- FePtNi₄ (C2/m, no. 12): EAM (force field) lowest zone-centre optic mode frequency (negative when imaginary) 118.4 cm^-1
- CrVO4-type InVO₄, (001) in-plane biaxial strain of +3%, no out-of-plane cell relaxation: DD-r2SCANH theoretical smallest valence-to-conduction band gap at the same k-point 5.927 eV
- CO₂ (R3̄m, no. 166): LDA average electron effective mass 1.15 m0
- zinc-blende AlAs (F-43m), -2% biaxial strain in the (001) plane: GLLB-SC theoretical smallest valence-to-conduction band gap at the same k-point 3.290 eV [measured: unstrained AlAs (F-43m): smallest direct gap 3.13 eV (Gamma-Gamma)]
- IrCo8 (I4/mmm): LDA DOS within ~0.2 eV of EF 1.525 states/eV per atom, near-EF spin polarization -24.60 %, largest atomic spin magnetic moment 1.512 μB
- Co₂Cu₇Sn₃ (P3m1, no. 156): LDA (remark: doubtful: it includes the strain energy of another functional's geometry) heat of formation 0.09 eV/atom
- RbBrCl₂ (R3̄m, no. 166): HSE06 average volume per atom 32.2 Å³/atom
- Nb₄Ru₅Ag (C2/m, no. 12): r2SCAN DOS within ~0.2 eV of EF 0.553 states/eV per atom, VRH shear modulus G 81.47 GPa, E_Hill 218.4 GPa, ν (Hill average) 0.341, polycrystalline longitudinal sound velocity 5.697 km s⁻¹, speed of sound (shear waves, polycrystal) 2.801 km s⁻¹
- Al₃GaBP₅ (Cm, no. 8), uniaxial strain ∥ [001]: +2%, transverse dimensions constant: r2SCAN direction-averaged hole mass mh (harmonic mean) 0.300 m0, E_strain 3.685 meV atom⁻¹, stress along the uniaxial loading direction (positive for tension) 3.203 GPa
- Sc2Ti2BiSb (Cmmm): MACE-MPA-0 (machine-learned potential) average volume per atom 21.5 Å³/atom
- tetragonal Cu₂CdGeSe₄, (100) in-plane biaxial strain of -4.5%, no out-of-plane cell relaxation: HSE06 theoretical smallest valence-to-conduction band gap at the same k-point 1.148 eV, E_strain 41.84 meV atom⁻¹, direction-averaged in-plane stress σip (positive for tension) -7.009 GPa [measured: unstrained Cu2CdGeSe4 (tetragonal stannite, I-42m): band gap 1.2 eV (single crystal, 300 K, optical absorption)]
- NiAs-type ScTe (P6₃/mmc, no. 194), [11̄00]–[112̄0] shear strain: +1.5%: MS2 (remark: doubtful) avg. Fermi velocity vF 3.120 10⁵ m/s
- CaCo3SiGe3O12 (R-3): r2SCAN (remark: doubtful) direction-averaged hole mass mh (harmonic mean) 6.908 m0
- C₂H₆Cd (P2₁/c, no. 14), under an applied pressure of 1 GPa: vdW-DF (remark: doubtful) direction-averaged hole mass mh (harmonic mean) 3.655 m0
- Br₃F (Cmc2₁, no. 36): sX-LDA average electron effective mass 0.91 m0
- Co₃Pd₂Si₅ (P4/mmm, no. 123), cell parameters taken from Co₃Ni₂Si₅: r2SCAN+rVV10 DOS within ~0.2 eV of EF 0.570 states/eV per atom